Computed values

| Compound | Symmetry | System | experiment | Method | Remark | Result |
|---|---|---|---|---|---|---|
| trigonal AsGa2Sb | P3m1, No. 156 | at a pressure of 6 GPa | - | PET-OMAD-S (machine-learned potential) | - | volume 23.4 Å³ per atom |
| cubic nickel germanide Ni7Ge | Fm-3m, No. 225 | - | - | DFT-HSE06 | - | calculated VBM–CBM gap 0.00 eV |
| tetragonal potassium aluminum selenide KAlSe2 | I-42d, No. 122 | - | - | r2SCAN+rVV10 | - | volume 28.0 Å³ per atom |
| tetragonal gold gallium tin sulfide AuGaSnS4 | I-4, No. 82 | - | - | PET-OMAD-S (machine-learned potential) | - | lowest zone-center optical phonon frequency (negative if imaginary) 34.46 1/cm |
| rhombohedral AcBrMgSi | R-3m, No. 166 | in the unit cell of MgAcGeBr | - | r2SCAN+D3(BJ) | without LO-TO splitting | highest-frequency Γ mode without LO–TO splitting 329 1/cm |
| tetragonal Ag2BeS4Si | I-42m, No. 121 | - | - | MACE-MPA-0 (machine-learned potential) | - | ΔEf -0.49 eV atom⁻¹ |
| Sb4AlP4As | I-4m2 | on the lattice of In4AlP4As | - | DFT-r2SCAN | doubtful | DOS near EF (about ±0.2 eV) 0.399 states/eV per atom |
| Ti4Si3Ge | Cmmm | - | - | WC | - | DOS near EF (about ±0.2 eV) 0.581 states/eV per atom |
| tetragonal Cu2S4SiSr | I-42m, No. 121 | (001)-plane biaxial strain: +2.4% | - | DFT-PBEsol | - | lowest zone-center optical phonon frequency (negative if imaginary) 45.26 1/cm |
| tetragonal beryllium thallium aluminum selenide BeTlAlSe4 | I-4, No. 82 | - | - | DFT-PBEsol | - | directional harmonic mean hole mass ⟨1/mh*⟩⁻¹ 0.257 m_e; G_VRH 22.82 GPa; Hill-averaged Young's modulus 57.85 GPa; C11 60.09 GPa; C12 27.68 GPa |
| Ga2AlIn2As5 | R3m | - | - | PET-OMat-S (machine-learned potential) | - | C44 28.22 GPa; Poisson's ratio (Voigt–Reuss–Hill average) 0.258; Vickers hardness HV from an empirical formula 4.770 GPa; longitudinal wave speed cL in a polycrystal 4.438 km/s; transverse elastic wave velocity in the polycrystal 2.536 km/s; θD^el 283.0 K |
| trigonal magnesium cadmium zinc sulfide MgCdZnS3 | P3m1, No. 156 | (0001)-plane biaxial strain: -2.4% | - | DFT-r2SCAN | - | volume 21.8 Å³ per atom |
| orthorhombic TaAu intermetallic | Cmcm, No. 63 | - | - | DFT-HSE06 | - | transverse elastic wave velocity in the polycrystal 1.690 km/s; θD^el 219.2 K |
| WAlO4 | Cmmm | +3.6% biaxial strain in the (010) plane | - | rSCAN | - | calculated VBM–CBM gap 0.00 eV |
| orthorhombic Ag2GeS4Si | Fmm2, No. 42 | - | - | DFT-r2SCAN | - | directional harmonic mean hole mass ⟨1/mh*⟩⁻¹ 0.682 m_e |
| rhombohedral strontium gold arsenide Sr2AuAs | R-3m, No. 166 | - | - | PET-MAD-S 1.6 (machine-learned potential) | without LO-TO splitting | highest-frequency Γ mode without LO–TO splitting 153 1/cm |
| orthorhombic iridium germanide IrGe2 | Pnnm, No. 58 | - | - | HSE12s | - | volume 16.9 Å³ per atom |
| tetragonal niobium telluride Nb3Te2 | I4/mmm, No. 139 | - | - | MN15-L | - | DOS near EF (about ±0.2 eV) 0.465 states/eV per atom |
| SrAgP | P63/mmc | on the lattice of BaAgP | - | PBE0 | - | calculated direct band gap 1.012 eV |
| tetragonal CoMoCu intermetallic | P4/nmm, No. 129 | - | - | TM | doubtful: the cell isn't fully relaxed | ΔEf 0.19 eV atom⁻¹ |
| tetragonal Br4CsH2K | I422, No. 97 | - | - | DFT-PBEsol | - | volume 30.9 Å³ per atom |
| tetragonal O4Rb2Te | I-42m, No. 121 | - | - | DFT-HSE06 | - | calculated direct band gap 4.875 eV |
| CaAl4O7 | C2/c | - | volume = 12.43 Å³/atom (diffraction) | r2SCAN+D4 | - | volume 12.3 Å³ per atom |
| trigonal In4Bi intermetallic | P-3m1, No. 164 | uniaxial strain ∥ [1-100]: +1.6% | - | MACE-MPA-0 (machine-learned potential) | without LO-TO splitting | highest-frequency Γ mode without LO–TO splitting 90 1/cm |